{"compound": "MnFe2PtNi2", "space_group": "Pm", "method": "HSE06", "density of states N(E) averaged over approximately E_F ± 0.4 eV [states/eV per atom]": 0.320, "DOS spin polarization near E_F [%]": -34.04, "max. atomic spin moment m_s [Bohr magnetons]": 3.951}
{"compound": "Cu2AgTaSSe3", "space_group": "Cm", "method": "PBEsol", "calculated E_g [eV]": 1.48}
{"compound": "Rb2AgNbSe4", "space_group": "Fddd", "system": "(100) surface plane, 6.0 Å film", "method": "HSE06", "E_vac − E_VBM [eV]": 4.33}
{"compound": "Rb6TaNbSe6Te2", "space_group": "Cm", "method": "HSE06", "calculated E_g [eV]": 2.54}
{"compound": "CsTl2NbTe4", "space_group": "I-42m", "system": "(001) surface plane, 9.0 Å film", "method": "LDA", "calculated E_g (direct) [eV]": 1.729}
{"compound": "CeCoSi", "space_group": "P4/nmm", "system": "neutral cobalt on the silicon site (Co_Si), 24-atom cell", "method": "PBEsol", "average outward movement of the atoms coordinating the defect site [Å]": -0.036, "largest displacement magnitude among host-lattice atoms [Å]": 0.135}
{"compound": "TiNi3Zn2", "space_group": "P4/mmm", "system": "(101) surface plane, 10.5 Å film", "method": "r²SCAN", "mean nearest-neighbour (NN) spacing [Å]": 2.458, "distance between the top and bottom atomic planes of the slab [Å]": 9.598, "shortest interatomic distance [Å]": 2.385}
{"compound": "IrSbS", "space_group": "Pca21", "method": "PBEsol", "atomic volume [Å3/atom]": 18.2, "observed": "volume 18.23 Å³/atom (diffraction)"}
{"compound": "half-Heusler YbPdBi", "system": "(110) surface plane, 7.0 Å film", "method": "r²SCAN", "surface energy γ [J m-2]": 0.95}
{"compound": "Sr2PtNSb", "space_group": "P4/mmm", "method": "r²SCAN", "cell parameter a [Å]": 5.716, "c [Å]": 3.767}
{"compound": "AgIn2SbTe2", "space_group": "Cmc21", "system": "(100) surface, 13.7 Å film", "method": "HSE06", "mean nearest-neighbour (NN) spacing [Å]": 2.774, "distance between the top and bottom atomic planes of the slab [Å]": 12.02, "shortest interatomic distance [Å]": 2.740}
{"compound": "Eu2OI2", "space_group": "Ibam", "system": "S substituting for O, 1 in 6", "method": "r²SCAN", "remark": "doubtful: it includes the strain energy of another functional's geometry", "substitution energy E_sub [eV]": 2.26}
{"compound": "Ba2SrZn", "space_group": "P4/mmm", "system": "neutral strontium on the barium site (Sr_Ba), 32-atom cell", "method": "v2-sregTM", "density of states N(E) averaged over approximately E_F ± 0.4 eV [states/eV per atom]": 1.141}
{"compound": "Sc5ZrIn4", "space_group": "P4/mmm", "system": "(101) surface plane, 9.7 Å film", "method": "LDA", "remark": "doubtful: it includes the strain energy of another functional's geometry", "surface energy γ [J m-2]": 1.54}
{"compound": "Sr2TcO4", "space_group": "I4/mmm", "system": "(001) surface plane, 12.8 Å film", "method": "LDA", "density of states N(E) averaged over approximately E_F ± 0.2 eV [states/eV per atom]": 0.339}
{"compound": "CsSr2O6I", "space_group": "R3", "method": "r²SCAN", "atomic volume [Å3/atom]": 18.1}
{"compound": "BaSn2Te3", "space_group": "Pmc2_1", "system": "neutral tin on the tellurium site (Sn_Te) (next to 2 Ba and 4 Sn), 24-atom cell, from the pure elements", "method": "rev-vdW-DF2", "remark": "doubtful: it includes the strain energy of another functional's geometry", "formation energy E_f [eV]": 2.01}
{"compound": "FrAlPo2", "space_group": "C2/c", "system": "(001) surface plane, 12.3 Å film", "method": "r²SCAN", "E_vac − E_VBM [eV]": 4.80}
{"compound": "Pt3CuAl6", "space_group": "P3m1", "method": "mBEEF", "remark": "doubtful: it includes the strain energy of another functional's geometry", "ΔH_f [eV atom⁻¹]": -0.96}
{"compound": "ScTiIrNi", "space_group": "F-43m", "system": "(110) surface plane, 4.4 Å film", "method": "HSE06", "electron work function [eV]": 3.58}
{"compound": "PuRu", "space_group": "Pm-3m", "system": "(110) surface plane, 11.7 Å film", "method": "PBEsol", "remark": "doubtful", "surface energy γ [J m-2]": 1.39}
{"compound": "Tl2CO3", "space_group": "C2/m", "system": "(001) surface plane, 12.8 Å film", "method": "PBEsol", "electron affinity (EA) [eV]": 2.78}
{"compound": "Cs2MnCl4Br2", "space_group": "I4/mmm", "method": "LDA", "max. atomic spin moment m_s [Bohr magnetons]": 2.780, "E_MAE (easy axis > 0) [meV atom⁻¹]": -0.068, "magnetocrystalline anisotropy energy per unit volume (positive values favor an easy axis) [MJ/m³]": -0.366, "orbital magnetic moment of the most magnetic element [Bohr magnetons]": -0.002}
{"compound": "LaAu5", "space_group": "P6/mmm", "system": "scandium substitutional on lanthanum (Sc_La), 1 in 6", "method": "HSE06", "density of states N(E) averaged over approximately E_F ± 0.4 eV [states/eV per atom]": 0.419}
{"compound": "Ta3WAs4", "space_group": "Cc", "method": "r²SCAN", "density ρ [g/cm3]": 12.20, "mean nearest-neighbour (NN) spacing [Å]": 2.559, "cell parameter a [Å]": 7.030, "b-axis length [Å]": 12.40, "c [Å]": 7.309, "conventional unit cell angle β [deg]": 118.7}
{"compound": "YLuGe2O7", "space_group": "C2", "system": "H substituting for O (site 3 of 4), 1 in 21", "method": "HSE06", "calculated width of the largest electronic gap close to E_F [eV]": 3.209, "calculated E_LUMO − E_HOMO [eV]": 1.177, "net spin magnetisation per cell [Bohr magnetons]": 1, "max. atomic spin moment m_s [Bohr magnetons]": 0.094}
{"compound": "Cd2SiGeP4", "space_group": "I-4", "method": "r²SCAN", "ΔH_f [eV atom⁻¹]": -0.22}
{"compound": "LaLuNb2O8", "space_group": "P2", "system": "F substituting for O (site 1 of 4), 1 in 16", "method": "DSH", "remark": "doubtful: the cells may differ in a second way, such as a distortion that only some of them made, so their differences needn't come from the stated change", "calculated width of the largest electronic gap close to E_F [eV]": 3.265, "calculated E_LUMO − E_HOMO [eV]": 2.488}
{"compound": "La8Al2Ge", "space_group": "C2/m", "system": "(001) surface plane, 20.1 Å film", "method": "PBEsol", "density of states N(E) averaged over approximately E_F ± 0.2 eV [states/eV per atom]": 1.079}
{"compound": "CaMgCu", "space_group": "P-62m", "method": "HSE06", "density of states N(E) averaged over approximately E_F ± 0.2 eV [states/eV per atom]": 0.490}
{"compound": "AlAsO4", "space_group": "Cmmm", "method": "LDA", "m_h* (harmonic average over directions) [m_e]": 1.242}
{"compound": "YWN3", "space_group": "C2/m", "system": "(010) surface plane, 5.3 Å film", "method": "r²SCAN+SOC", "electron affinity (EA) [eV]": 4.41}